Simulation summary

TbCuSb₂ in P4/nmm by r²SCAN -> mean atomic volume 23 A^3/atom; vs lab value: volume 22.33 Å³/atom (diffraction)
LaSc₃ in Imm2 by r²SCAN -> first-neighbor distance r(Sc–Sc) 3.25 Å, nearest-neighbour La–Sc distance 3.33 Å
C₂₄H₃₇AuCl₄O₁₀ in P1̄ by r2SCAN+rVV10 -> m_h* along a 8.4 m0
SrMgAgGa₂ in Imm2 by r²SCAN -> plasma frequency ω_p 5.01 eV, root mean square (RMS) electron velocity on the Fermi surface 7.17 ×10⁵ m/s, product of electrical resistivity ρ and carrier mean free path λ 14.8 ×10⁻¹⁶ Ω m², lowest free-carrier plasma energy 4.59 eV, Drude plasma energy (maximum over directions) 5.49 eV, ρλ product along the best axis 14.0 ×10⁻¹⁶ Ω m²
La₆In₂NF in Fm3̄m by r2SCAN+rVV10 -> mean atomic volume 27 A^3/atom
CaGa₂Te₄ in I422 by r2SCAN + spin-orbit coupling -> spin-orbit-induced spin splitting in the valence band 0.00 meV, valence-band spin-splitting constant 0.11 eV Å, spin splitting of the conduction band 0.00 meV, conduction band spin splitting parameter α_c 0.09 eV Å
SrPaBr₆ in C2/c by r2SCAN+rVV10 -> electron occupation of the 6d subshell per protactinium atom 2.2, electron occupation of the 5f subshell per protactinium atom 1.8, occupied Pa 5f band center relative to the valence band maximum -1.30 eV, electron occupation of the 4p subshell per bromine atom 5.4, occupied Br 4p band center relative to the valence band maximum -3.36 eV
LiCuPtO4 in Imma by r2SCAN shifted to the HSE06 gap -> n(0) 2.48, high-frequency dielectric constant 6.14, RI at 589 nm 2.89, Δn (long-wavelength limit) 0.044, Δn at 589 nm 0.286, absorption threshold for vertical transitions at α = 1 μm⁻¹ 2.08 eV
La₂Cu₃Zn₂ in Cmcm by r²SCAN -> mean atoms-in-molecules (AIM) charge on La 1.37 e, mean atoms-in-molecules (AIM) charge on Cu -0.73 e, mean atoms-in-molecules (AIM) charge on Zn -0.28 e
Ga₈As₇N in F4̄3m by HSE06 -> calculated bandgap energy 0.0 eV
SrLaMn₂O₆ in I4̄2m by r2SCAN+U -> Im ε_inter at ħω = 3 eV 1.1, Im ε_inter at ħω = 5 eV 5.8
Pb₂(CO₃)F₂ in Pbcn by HSE06 -> calculated minimum direct band gap 4.97 eV, bandgap calculated with spin–orbit coupling (SOC) 4.52 eV, calculated minimum direct band gap with spin-orbit coupling 4.58 eV
Cs2HPO4·2H2O in P21/c by r²SCAN -> electron effective mass for density of states calculations 0.46 m0, effective conduction band density of states (300 K) 7.9e+18 per cm³, splitting between the lowest and second-lowest conduction bands 0.61 eV, valence-band density-of-states effective mass 21 m0, effective DOS N_v (T = 300 K) 2.3e+21 per cm³, energy spacing of the two uppermost valence bands 0.00 eV
ScNiPtZn in I4̄m2 by r²SCAN -> worst-axis resistivity scaling figure of merit ρ_0 × λ 28.4 ×10⁻¹⁶ Ω m²
Ag₆GaAl in P4/mmm by r²SCAN -> ΔE_f 0.0 eV per atom
KPdHCl₆ in P1̄ by r2SCAN+rVV10 -> average Bader volume of K 21.8 Å^3, average Bader volume of Pd 12.6 Å^3, average Bader volume of H 2.3 Å^3, average Bader volume of Cl 27.7 Å^3
Sr₄N₂S in Cmcm by r²SCAN -> electron effective mass for density of states calculations 0.33 m0, effective conduction band density of states (300 K) 4.8e+18 per cm³, splitting between the lowest and second-lowest conduction bands 0.59 eV, effective mass of a hole (m*_h) 1.4 m0, valence-band density-of-states effective mass 1.7 m0, effective DOS N_v (T = 300 K) 5.5e+19 per cm³
Ca₅PtAu₂ in Pbam by r²SCAN -> average Bader volume of Ca 15.9 Å^3, average Bader volume of Pt 47.6 Å^3, average Bader volume of Au 46.0 Å^3
BaYSn in P4/nmm by r²SCAN -> mean atoms-in-molecules (AIM) charge on Ba 1.15 e, mean atoms-in-molecules (AIM) charge on Y 1.27 e, mean atoms-in-molecules (AIM) charge on Sn -2.42 e
Ag₄Ga₃Al in C2/m by r²SCAN -> elastic stiffness C46 8.8 GPa
V₁₂PdGa₃ in Pmmm by r²SCAN -> vanadium 3d density of states at the Fermi energy per eV per vanadium atom 1.18, palladium 4d density of states at the Fermi energy per eV per palladium atom 0.27, gallium 4s density of states at the Fermi energy per eV per gallium atom 0.021, gallium 4p density of states at the Fermi energy per eV per gallium atom 0.23
Sc₁₁Mg₉Pd₄ in Cmmm by r²SCAN -> mean atomic volume 22 A^3/atom
NaAgAl2Te4 in I-4 by r2SCAN+rVV10 shifted to the HSE06 gap -> calculated onset energy in excess of the band gap E_g 0.22 eV, absorption threshold for vertical transitions at α = 10 μm⁻¹ 3.19 eV, α at 589 nm (direct transitions only) 0.00 per μm, ideal PCE at 0.5 μm absorber thickness (direct transitions only) 10.3 %
La2Ni5Pt5 in Pmmm by r²SCAN -> largest sphere-integrated spin magnetic moment 0.64 μ_B
TmMgSn in I4/mmm by r²SCAN -> thulium 5d density of states at the Fermi energy per eV per thulium atom 0.54, tin 5s density of states at the Fermi energy per eV per tin atom 0.009, tin 5p density of states at the Fermi energy per eV per tin atom 0.21
La₇ReBr₁₂ in R3̄ by r2SCAN+rVV10 -> density of electronic states at ε_F 0.18 per eV per atom
Ag6Mo2O7ClF3 in P3m1 by r²SCAN -> m_h* (ab plane) 2.1 m0, m_h* along c 2.5 m0
CaHfAu₂ in P4/mmm by r²SCAN -> L* value 73, CIE a* 0.00, yellowness (b*) 7, chroma (C*_ab) 7
MgAg₇Ga₂Sn₂ in Cmmm by r²SCAN -> mean atoms-in-molecules (AIM) charge on Mg 1.58 e, mean atoms-in-molecules (AIM) charge on Ag -0.29 e, mean atoms-in-molecules (AIM) charge on Ga 0.08 e, mean atoms-in-molecules (AIM) charge on Sn 0.15 e
Sr3Mg2Zn7 in R-3m by r²SCAN (remark: metallic, and in good metals electrons carry most of the heat) -> B/G 1.96, longitudinal elastic wave velocity (v_l) 3.91 km s⁻¹, sound velocity v_T (shear mode) 2.15 km s⁻¹, mean acoustic wave velocity 2.40 km s⁻¹, θ_D 256 K, theoretical minimum κ_L 0.59 W m⁻¹ K⁻¹
Ti₂WB₆ in P6/mmm by r²SCAN -> D(E_F) with spin-orbit interaction 0.27 per eV per atom, atomisation energy per atom including spin-orbit effects 6.81 eV per atom
Y₁₂Ni₆Sb in Im3̄ by r²SCAN -> G 27.6 GPa, Young's modulus E 71.8 GPa, Poisson's ratio ν 0.30, density 5.54 g/cm³, inverse volume compressibility 59.9 GPa, A^U 0.00